DFT results

crystal & symmetry & case & theory & remark & result & measured \\
\hline
Li2SnPoO6 & Pnn2 & - & r2SCAN & - & net spin moment 0.00 μB per atom & - \\
ScCuSe2 & P3m1 & neutral missing Se atom, selenium chemical potential at its upper limit & r2SCAN & - & defect formation enthalpy ΔH_f 2.81 eV & - \\
In3Ac & Pm-3m & (111) slab & r²SCAN+rVV10 & - & surface energy per unit area 0.82 J/m^2 & - \\
SnGeO3 & P-31c & - & HSE06+D3 & - & net spin moment 0.00 μB per atom & - \\
CdCuTi2 & P4/nmm & - & r2SCAN & - & net spin moment 0.00 μB per atom & - \\
Zn4KP3 & R-3m & - & HSE06 & - & calculated E_g^dir 1.41 eV & - \\
Sc2CCl2 & R-3m & - & optB88-vdW & - & calculated E_gap 0.88 eV & - \\
silicon containing 10^19.8 gallium atoms per cm³ and grown at 950 °C & - & - & VASP (PBEsol with hybrid band edges) & - & log₁₀ of the valence-band hole concentration in cm⁻³ 19.80; acceptor ionization energy 0.0431 eV; decimal logarithm of the compensation charge density in cm⁻³ 15.82; supersaturation in energy terms 0.105 eV & - \\
Sn2SiO4 & Ima2 & - & r²SCAN+rVV10 & - & net spin moment 0.00 μB per atom & - \\
Cs3YBi2 & Ibam & - & r²SCAN+rVV10 & - & mean atomic volume 51.3 Å³ per atom & - \\
LaCrGe3 & P63/mmc & - & PBE & - & mean atomic volume 19.2 Å³ per atom & volume 19.20 Å³/atom (295 K, diffraction) \\
Na3LuBr6 & C2 & - & r²SCAN+rVV10 & - & mean atomic volume 29.5 Å³ per atom & - \\
Sr2Y2Cu13 & R-3m & - & PBE & - & calculated E_gap 0.00 eV & - \\
Al4AsSb3 grown anion-first on AlGa3Sb4 that is strained by +0.6% & - & - & PBEsol & - & magnitude of the lattice strain in the barrier layer 2.04 % & - \\
ZrSiTe & I4/mmm & (001) surface & r2SCAN & - & surface energy per unit area 0.06 J/m^2 & - \\
Al3TlP2S2 & P3m1 & - & rev-vdW-DF2 & - & mean atomic volume 23.1 Å³ per atom & - \\
⅓ As + ⅓ CN + ⅓ P on Ge(111) at +0.5% strain & - & - & PBEsol & counted from the hydrogen-terminated face & change in surface stress 2.18 N/m & - \\
Lu2OF4 & Pmma & - & r2SCAN & - & heat of formation -4.17 eV/atom & - \\
Zn2Cu2S3 & P3m1 & - & r2SCAN & - & heat of formation -0.60 eV/atom & - \\
GaAs, doped with 10^19.1 cm⁻³ Be, grown at 700 °C with anion share 0.6 & - & - & HSE (33% exact exchange) defect energies in mass action & - & log₁₀ of the valence-band hole concentration in cm⁻³ 19.10; supersaturation in energy terms -0.268 eV & - \\
SnSr2O4 & Pbam & - & r2SCAN & - & mean atomic volume 14.8 Å³ per atom & - \\
GaAs-based alloy (AlAs fraction: 40%, dopant: Be, doping level: 10^19/cm³, growth temp.: 900 °C, anion share: 0.7) & - & - & HSE (33% exact exchange) defect energies in mass action & in holes, at the solubility limit & log10 doping limit (cm⁻³) 19.64 & - \\
Heusler Pd2ZrAl & Fm-3m & (331) surface & r2SCAN & - & surface energy per unit area 1.71 J/m^2 & - \\
Cu3ErCa2 & Amm2 & - & r2SCAN & - & density ρ 5.23 g/cm^3; total DOS at the Fermi energy 0.644 per eV per atom & - \\